Simulation summary

Q: What does HSE06+D3 give for SbAsTeSe2 (space group P2_1/c, no. 14)?
A: The calculated minimum vertical gap between the valence and conduction bands is 1.28 eV, the calculated E_gap with SO coupling is 0.97 eV, the density is 6.09 g/cm³ and the decomposition energy (negative if stable) is 33 meV atom⁻¹.

Task: estimate the hybrid DFT (HSE06) result for Sc4Sn3O12 (space group P-1).
Answer: calculated minimum vertical gap between the valence and conduction bands 4.89 eV

Q: What does hybrid DFT (HSE06) give for LiGdSi2N4 (space group I-4, no. 82)?
A: The calculated minimum vertical gap between the valence and conduction bands is 5.18 eV, the density is 5.16 g/cm³ and the decomposition energy (negative if stable) is 33 meV atom⁻¹.

Q: What does hybrid DFT (HSE06) give for CdSiAs2 (space group Pna21)?
A: The calculated minimum vertical gap between the valence and conduction bands is 1.56 eV.
When CdSiAs2 (I-42d) is measured, the band gap is 1.6 eV.

Q: What does hybrid DFT (HSE06) give for CaLaAgHgO4 (space group P2/c, no. 13)?
A: The calculated minimum vertical gap between the valence and conduction bands is 3.91 eV and the calculated E_gap with SO coupling is 3.70 eV.

Task: estimate the DFT (r2SCAN) result for NaBTeO5 (space group C2/c, no. 15).
Answer: calculated minimum vertical gap between the valence and conduction bands 2.74 eV

Task: estimate the hybrid DFT (HSE06) result for Ag3BiF6 (space group P2_1/c, no. 14).
Answer: calculated minimum vertical gap between the valence and conduction bands 4.20 eV

Task: estimate the hybrid DFT (HSE06) result for SrTi2O5 (space group Cmcm, no. 63).
Answer: calculated minimum vertical gap between the valence and conduction bands 4.73 eV

Q: What does hybrid DFT (HSE06) give for NdRhO3 (space group P2_1/m, no. 11) (remark: 4f levels left out)?
A: The calculated minimum vertical gap between the valence and conduction bands is 2.45 eV and the calculated E_gap with SO coupling is 2.45 eV.

Q: What does hybrid DFT (HSE06) give for MgCdSb4SiBr8 (space group Cm, no. 8)?
A: The calculated minimum vertical gap between the valence and conduction bands is 1.34 eV.

Q: What does hybrid DFT (HSE06) give for ReTe2 (space group P-1)?
A: The calculated minimum vertical gap between the valence and conduction bands is 1.11 eV and the calculated E_gap with SO coupling is 0.82 eV.

Q: What does hybrid DFT (HSE06) give for CuCdScS3 (space group R3m, no. 160)?
A: The calculated minimum vertical gap between the valence and conduction bands is 2.26 eV.

Task: estimate the hybrid DFT (HSE06) result for BeSi4Te (space group P3m1, no. 156).
Answer: calculated minimum vertical gap between the valence and conduction bands 1.70 eV and calculated E_gap with SO coupling 0.91 eV

Q: What does hybrid DFT (HSE06) give for Ag4Ti3S8 (space group P3m1, no. 156)?
A: The calculated minimum vertical gap between the valence and conduction bands is 0.40 eV.

Q: What does hybrid DFT (HSE06) give for NaTaTe2 (space group P6_3/mmc, no. 194)?
A: The calculated minimum vertical gap between the valence and conduction bands is 1.14 eV and the calculated E_gap with SO coupling is 0.58 eV.

Q: What does hybrid DFT (HSE06) give for Ru2AlAs (space group P2_1, no. 4)?
A: The calculated minimum vertical gap between the valence and conduction bands is 0.73 eV and the calculated E_gap with SO coupling is 0.42 eV.